Calculated properties

orthorhombic YSF (space group Pnma, No. 62) (-1% biaxial strain parallel to (001)) was studied in PET-MAD-S 1.6 (machine-learned potential), where its mean atomic volume equals 20.2 Å^3/atom. In experiments on unstrained YSF (P63/mmc), the volume is 19.75 Å³/atom (diffraction).